beta-Si3N4 [P6_3/m]
functional: HSE06@PBE
computed E_gap: 5.71 eV
experiment: Si3N4 (amorphous): band gap 5.0 eV (stoichiometric)

monoclinic HfO2, (001) face, 10.3-Å-thick slab
functional: HSE06@PBE
computed E_gap: 5.56 eV
experiment: bulk HfO2 (P21/c): band gap 5.9 eV

rammelsbergite (NiAs2), (100) face, 11.7-Å-thick slab
functional: DFT (r2SCAN)
computed E_gap: 0.00 eV
experiment: bulk NiAs2 (β, rammelsbergite, marcasite type, Pnnm): band gap 0.05 eV (ceramic, approximate thermal gap from 400-500 K data, sintered sample, resistivity versus temperature)

orthorhombic ZrTiO4 [Pmc2_1]
functional: hybrid DFT (HSE06)
computed E_gap: 4.33 eV
experiment: ZrTiO4 (alloy, Pbcn): band gap 3.65 eV (diffuse reflectance at room temperature)